Ag1 Dy1 O2 (#141); SevenNet-0 (machine-learned potential); average volume per atom 14.7 Å³/atom
Mo1 Si6 Ti1 W1 (#42); WC; calculated E_gap 0.00 eV
Ga3 Ni2 (#164); GGA-PBEsol; ΔH_f -0.46 eV per atom
As1 B2 Ga1 N2 (#156); GGA-PBEsol; ρ_calc 5.196 g/cm^3; average nearest-neighbour interatomic distance 1.775 Å; a-axis length 3.077 Å; lattice constant c 7.572 Å; average of the 4 shortest interatomic distances from the As site 1.988 Å
Br2 Co1, atomically thin sheet, in-plane ε_xx = ε_yy = +1.5%; MS2; maximum site-projected spin moment 2.514 μ_B; E_strained − E_unstrained 2.671 meV atom⁻¹; average in-plane stress (tensile positive) 0.779 N/m
Al1 Co1 Ni1 (#8); GGA-PBE; average volume per atom 11.6 Å³/atom
Ba2CaOsO6 (Fm-3m), +1.5% biaxial strain in the (111) plane; revPBE; average volume per atom 15.7 Å³/atom [experiment: unstrained Ba2CaOsO6 (Fm-3m): volume 14.60 Å³/atom (diffraction)]
Sn1 Ti2 (#194); GGA-PBEsol; average volume per atom 17.7 Å³/atom [experiment: volume 17.81 Å³/atom (diffraction)]
C1 In1 Mn3 (#221), (111)-layered antiferromagnetic order; GGA-PBEsol; mean density of states in a window of roughly ±0.4 eV centred on E_F 0.897 states/eV per atom; maximum site-projected spin moment 1.624 μ_B; ΔE vs. FM start 12.40 meV per Mn atom
BaAgAs (P63/mmc), +1.5% uniaxial strain along [0001]; TPSS; E_strained − E_unstrained 0.966 meV atom⁻¹; longitudinal stress in uniaxial tension (+) or compression (−) 0.796 GPa
C5 Ge1 Si4 (#82); PET-MAD-S 1.6 (machine-learned potential); incompressibility 200 GPa
Cu1 Ge1 Sb2 Te5 (#156); revPBE; mean density of states in a window of roughly ±0.2 eV centred on E_F 0.462 states/eV per atom
Al1 Cu1 O2 (#160), pressurized to 1.5 GPa; CHGNet 0.3.0 (machine-learned potential); average volume per atom 11.4 Å³/atom [experiment: Al1 Cu1 O2 (R-3m) at ambient pressure: volume 10.04 Å³/atom (diffraction)]
Ge6 Nb5 Ta5 (#8), applied [010]–[100] shear of +2.4%; GGA-PBEsol; average nearest-neighbour interatomic distance 2.616 Å; distance from germanium to the closest atom in its first coordination shell 2.542 Å; longest center-to-vertex distance in the Ge coordination polyhedron 2.994 Å
Fe3 Ni1 P4 (#6); optB88-vdW; average volume per atom 11.8 Å³/atom
δ′-Ti₂N, +1% (001) biaxial strain; GFN1-xTB (tight binding); average volume per atom 12.3 Å³/atom [experiment: unstrained Ti2N (I41/amd): volume 12.58 Å³/atom (diffraction)]
Cd2 O4 Si1 (#122), fixed Zn₂SiO₄ cell; HSE06@PBE; calculated direct band gap 3.342 eV
Sn3HfF10 (Pmmm); LDA (remark: doubtful: it includes the strain energy of another functional's geometry); ΔH_f -2.84 eV per atom
N1 Ti1, +1% (001) biaxial strain; MEAM (force field) (remark: without LO-TO splitting); maximum zone-center phonon frequency (no LO-TO splitting) 497 1/cm
TaNbO4 (Cmmm), at 6 GPa; GGA-PBEsol; average volume per atom 11.4 Å³/atom
Zr12MnCoTe4 (P-62m); GGA-PBE; mean density of states in a window of roughly ±0.4 eV centred on E_F 0.810 states/eV per atom
Ba2 O6 Sn1 Zr1 (#123); mBJ; electron effective mass m* 0.35 m0
Cd3 S1 Se5 Zn3 (#156); PET-OMAD-S (machine-learned potential); C44 16.63 GPa; Poisson's ratio (Hill) 0.345; v_L (polycrystal) 3.908 km/s; transverse sound velocity v_t of the polycrystalline aggregate 1.901 km/s; Debye temperature from elastic constants 218.5 K
Ge3 Ir4 Ni2 (#38); LDA; ΔH_f -0.09 eV per atom